DFT results

At the r2SCAN level, BaN<sub>2</sub>Pu (R-3m) shows a volume of 17.9 Å³/atom.

According to r2SCAN, BaGeRh<sub>2</sub>Si (I4mm) has a volume of 21.0 Å³/atom.

At the r2SCAN level, Cu<sub>4</sub>Ge<sub>4</sub>Nd<sub>3</sub> (Immm) shows a volume of 18.8 Å³/atom.

At the r2SCAN+rVV10 level, LiBiO2 (P4/nmm) shows a volume of 13.7 Å³/atom. Experiment gives LiBiO2 (Ibam) a volume of 14.51 Å³/atom (diffraction).

At the r2SCAN level, CSb<sub>2</sub>Zr<sub>2</sub> (P-3m1) shows a volume of 22.1 Å³/atom.

At the r2SCAN+rVV10 level, Ca<sub>3</sub>CdF<sub>10</sub>Sr (Cm) shows a volume of 13.7 Å³/atom.

According to r2SCAN+rVV10, O<sub>5</sub>SeY<sub>2</sub> (P2<sub>1</sub>/m) has a volume of 14.9 Å³/atom.

At the r2SCAN level, Ca<sub>4</sub>F<sub>2</sub>S<sub>3</sub> (R-3m) shows a volume of 19.9 Å³/atom.

According to r2SCAN, CoGeTe (Pbca) has a volume of 17.8 Å³/atom.

According to r2SCAN, CdF<sub>7</sub>TlZr (Cmcm) has a volume of 16.1 Å³/atom.

At the r2SCAN+rVV10 level, CrUO₅(SO₄) (No. 2) shows a volume of 14.6 Å³/atom.

According to r2SCAN+rVV10, LiTe<sub>2</sub>Y (R-3m) has a volume of 28.5 Å³/atom.

At the r2SCAN+rVV10 level, BaCsSb (Pnma) shows a volume of 47.2 Å³/atom.

At the rev-vdW-DF2 level, Cl<sub>2</sub>CuK<sub>2</sub>Te (P4/nmm) shows a volume of 30.0 Å³/atom.

At the r2SCAN level, C<sub>2</sub>NbZr (R-3m) shows a volume of 12.1 Å³/atom.

According to r2SCAN+rVV10, AsLa<sub>3</sub>S<sub>3</sub> (Cc) has a volume of 24.6 Å³/atom.

At the r2SCAN+rVV10 level, Bi<sub>2</sub>S<sub>5</sub>Sr<sub>2</sub> (P-3m1) shows a volume of 26.6 Å³/atom.

At the r2SCAN level, CsAlO2 (Fd-3m) shows a volume of 16.8 Å³/atom. In the lab, CsAlO2 (Fd-3m) shows a volume of 16.60 Å³/atom (diffraction).

According to r2SCAN, Ni3B12S8 (R-3m) has a volume of 12.3 Å³/atom.

At the HSE06+D3 level, 1T-germanium diiodide shows a volume of 33.8 Å³/atom. Experimentally, GeI2 (P-6m2) has a volume of 32.94 Å³/atom (diffraction).

According to HSE06, AuLu<sub>6</sub>Na<sub>5</sub>S<sub>12</sub> (C2) has a volume of 22.5 Å³/atom.

At the r2SCAN+rVV10 level, INi<sub>2</sub>Y<sub>2</sub> (P-6m2) shows a volume of 22.7 Å³/atom.

At the r2SCAN level, Ca<sub>3</sub>Li<sub>4</sub>N<sub>6</sub>Si<sub>2</sub> (C2/m) shows a volume of 11.2 Å³/atom.

According to r2SCAN, NbPRh (Pnma) has a volume of 14.2 Å³/atom.